First-principles data

Crystal & Space group & Case & observed & Functional & Remark & Result \\
\hline
NaScP2S6 & Fdd2 & Ge substituting for P, 12.5% Ge & - & SCAN0 & - & computed widest band gap in the vicinity of the Fermi level 2.812 eV; computed electronic gap between occupied and empty levels 1.705 eV; cell spin magnetic moment 1 Bohr magnetons; highest spin moment of any atom 0.112 Bohr magnetons \\
francium potassium gold phosphide FrKAu$_{4}$P$_{2}$ & I-4m2 & - & - & HSE06 & - & computed widest band gap in the vicinity of the Fermi level 1.627 eV; computed electronic gap between occupied and empty levels 1.627 eV \\
scandium aluminum niobium oxide ScAlNb$_{2}$O$_{8}$ & Cm & $\mathrm{N_{O}}$ (site 5 of 8), 1 of 32 replaced & - & HSE06 & - & computed widest band gap in the vicinity of the Fermi level 2.269 eV; computed electronic gap between occupied and empty levels 2.269 eV; cell spin magnetic moment 1 Bohr magnetons; highest spin moment of any atom 0.646 Bohr magnetons \\
TiSnS$_{3}$Se & - & $\mathrm{Sn_{Ti}}^{×}$ (next to 4 S and 2 Se) in a sheet, 36-atom supercell & - & HSE06 & - & computed widest band gap in the vicinity of the Fermi level 1.155 eV; computed electronic gap between occupied and empty levels 1.155 eV \\
Zr$_{3}$S$_{4}$Se$_{2}$ & P-3m1 & $\mathrm{Te_{Se}}$, 1 of 14 replaced & - & PBEsol0 & - & computed widest band gap in the vicinity of the Fermi level 1.675 eV; computed electronic gap between occupied and empty levels 1.675 eV \\
TlCdSbCl$_{6}$ & P312 & - & - & r²SCAN & - & computed widest band gap in the vicinity of the Fermi level 3.325 eV; computed electronic gap between occupied and empty levels 3.325 eV \\
NaNiAsO4 & R-3 & Sn substituting for As, 1 in 6 & - & HISS & - & computed widest band gap in the vicinity of the Fermi level 2.575 eV; computed electronic gap between occupied and empty levels 2.575 eV; cell spin magnetic moment 11 Bohr magnetons; highest spin moment of any atom 1.770 Bohr magnetons \\
PoSbI & C2/m & - & - & LDA & - & computed widest band gap in the vicinity of the Fermi level 0.266 eV; computed electronic gap between occupied and empty levels 0.266 eV \\
La2HfZrO7 & Imma & neutral O vacancy (next to 1 Hf and 1 Zr), 44-atom cell & - & HSE06 & - & computed widest band gap in the vicinity of the Fermi level 3.522 eV; computed electronic gap between occupied and empty levels 1.751 eV \\
lithium aluminum gallium oxide Li$_{3}$AlGa$_{2}$O$_{6}$ & C2/m & - & - & PBEsol+D3 & - & computed widest band gap in the vicinity of the Fermi level 4.555 eV; computed electronic gap between occupied and empty levels 4.555 eV \\
zinc-blende BeS & F-43m & - & band gap 5.5 eV & DD-r²SCANH & - & computed widest band gap in the vicinity of the Fermi level 4.689 eV; computed electronic gap between occupied and empty levels 4.689 eV \\
Pb$_{5}$S$_{2}$Se$_{2}$Te & Cm & $\mathrm{Li_{i}}^{×}$, 30-atom supercell & - & PBEsol & - & computed widest band gap in the vicinity of the Fermi level 0.285 eV; computed electronic gap between occupied and empty levels 0.000 eV \\
MgZn7S5Se3 & P3m1 & neutral S-on-Se antisite (site 3 of 3), 48-atom cell & - & r²SCAN+rVV10 & - & computed widest band gap in the vicinity of the Fermi level 2.112 eV; computed electronic gap between occupied and empty levels 2.112 eV \\
β′-MoO3 & P21/c & Se substituting for Mo (site 2 of 2), 1 in 8 & undoped MoO3 (orthorhombic alpha-MoO3, Pnma): band gap 3.2 eV & HSE06 & doubtful: the cell isn't fully relaxed & computed widest band gap in the vicinity of the Fermi level 3.016 eV; computed electronic gap between occupied and empty levels 3.016 eV \\
zinc-blende GaAs & F-43m & Ru substituting for Ga, 1 in 16 & undoped GaAs (zincblende, F-43m): band gap 1.4 eV & HSE06 & - & computed widest band gap in the vicinity of the Fermi level 0.735 eV; computed electronic gap between occupied and empty levels 0.000 eV; cell spin magnetic moment 1 Bohr magnetons; highest spin moment of any atom 0.690 Bohr magnetons \\
indium aluminum nitride InAl$_{3}$N$_{4}$ & Pm & $\mathrm{C_{N}}$ (site 2 of 8), 1 of 16 replaced & - & HSE06 & - & computed widest band gap in the vicinity of the Fermi level 1.788 eV; computed electronic gap between occupied and empty levels 1.230 eV; cell spin magnetic moment 1 Bohr magnetons; highest spin moment of any atom 0.463 Bohr magnetons \\